## chalcopyrite copper indium selenide [I-42d]
r2SCAN results
remark: without LO-TO splitting
maximum zone-center phonon frequency (no LO-TO splitting): 211 cm^-1
lab value: highest zone-centre phonon 212 cm⁻¹ (unpolarised far-infrared reflectivity)

## Cu5Pb [R32]
HSE06 results
remark: without LO-TO splitting
maximum zone-center phonon frequency (no LO-TO splitting): 193 cm^-1

## Cu2HgSnS4 [I-42m], +2% uniaxial strain along [110]
PBEsol results
remark: without LO-TO splitting
maximum zone-center phonon frequency (no LO-TO splitting): 334 cm^-1

## CdZn4S3Se2 [R3m]
PBEsol results
remark: without LO-TO splitting
maximum zone-center phonon frequency (no LO-TO splitting): 329 cm^-1

## SrPd2Al3 [P6/mmm], in the SrCu2Al3 lattice
r2SCAN results
remark: without LO-TO splitting
maximum zone-center phonon frequency (no LO-TO splitting): 409 cm^-1

## L12 TaRh3 [Pm-3m], uniaxial [110] strain of -3.6%, laterally clamped
PBEsol results
remark: without LO-TO splitting
maximum zone-center phonon frequency (no LO-TO splitting): 275 cm^-1

## B4NAs2Sb [I-42m], at 0.5 GPa
PBEsol results
remark: without LO-TO splitting
maximum zone-center phonon frequency (no LO-TO splitting): 845 cm^-1

## N2S3O2 [C2/c], at 2 GPa
r²SCAN+D3(BJ) results
remark: without LO-TO splitting
maximum zone-center phonon frequency (no LO-TO splitting): 1207 cm^-1

## LaNiBi [P6_3/mmc], in the LaNiSb lattice
PET-OMat-S (machine-learned potential) results
remark: without LO-TO splitting
maximum zone-center phonon frequency (no LO-TO splitting): 215 cm^-1

## SrPdO3 [P6_3mc]
HSE06 results
remark: without LO-TO splitting
maximum zone-center phonon frequency (no LO-TO splitting): 657 cm^-1

## HfSnPtSe6 [R3], (0001)-plane biaxial strain: +2.4%, cell clamped out of plane
r²SCAN+D3(BJ) results
remark: without LO-TO splitting
maximum zone-center phonon frequency (no LO-TO splitting): 220 cm^-1

## Rb2NbF4 [I4/mmm], in the Cs2NbF4 lattice
PET-MAD-S 1.6 (machine-learned potential) results
remark: without LO-TO splitting
maximum zone-center phonon frequency (no LO-TO splitting): 456 cm^-1

## Mg2ScPd3 [P4/mmm], +3% axial strain in the [110] direction
PET-OMAD-S (machine-learned potential) results
remark: without LO-TO splitting
maximum zone-center phonon frequency (no LO-TO splitting): 307 cm^-1

## BaIr2Sb2 [I4/mmm]
r2SCAN results
remark: without LO-TO splitting
maximum zone-center phonon frequency (no LO-TO splitting): 204 cm^-1

## YB [Cmcm]
HSE06 results
remark: without LO-TO splitting
maximum zone-center phonon frequency (no LO-TO splitting): 931 cm^-1

## HfCuPd3Zn [R3m]
r2SCAN results
remark: without LO-TO splitting
maximum zone-center phonon frequency (no LO-TO splitting): 353 cm^-1